How well do first-principles methods describe ErFeO3 orthoferrite?

Highest zone-center phonon (calculated without LO-TO splitting). Experiment gives 643 cm⁻¹ (single crystal, 295 K, Raman). Calculations give 654 cm⁻¹ with r2SCAN+U.

Density. Experiment gives 8.08 g/cm³ (orthorhombic perovskite). Calculations give 8.14 g/cm³ with r2SCAN+U and 8.2 g/cm³ with DFT (r2SCAN).

Formation energy. Experiment gives -1397 kJ/mol, or -2.896 eV/atom (formation enthalpy, compiled experimental thermochemistry) and -1400 kJ/mol, or -2.903 eV/atom (formation enthalpy, 298.15 K, solid-state electrochemical cells and DSC). Calculations give -2.856 eV/atom with DFT (r2SCAN), -2.432 eV/atom with revPBE+D3, -2.917 eV/atom with r2SCAN+U, -3.091 eV/atom with r2SCAN0, -2.517 eV/atom with DFT (PBEsol), -2.79 eV/atom with hybrid DFT (HSE06), -2.89 eV/atom with r2SCAN+D3, -2.908 eV/atom with PBE+U, -2.95 eV/atom with r2SCANh, -2.808 eV/atom with PBE0, -2.508 eV/atom with PBE+D3, -2.292 eV/atom with revPBE, -2.437 eV/atom with DFT (PBE) and -2.787 eV/atom with DFT-LDA.

Volume. Experiment gives 11.15 Å³/atom (diffraction). Calculations give 10.98 Å³/atom with DFT (r2SCAN), 10.91 Å³/atom with r2SCAN+D4, 11.01 Å³/atom with hybrid DFT (HSE06), 11.06 Å³/atom with r2SCAN+U, 10.73 Å³/atom with HSEsol, 10.75 Å³/atom with DFT (PBEsol), 10.87 Å³/atom with r2SCAN0, 11.33 Å³/atom with B3LYP, 11.58 Å³/atom with RPBE, 11.01 Å³/atom with PBE0, 11.03 Å³/atom with PBE+D3, 10.79 Å³/atom with HSE06+D3, 11.23 Å³/atom with DFT (PBE) and 9.6 Å³/atom with DFT-LDA.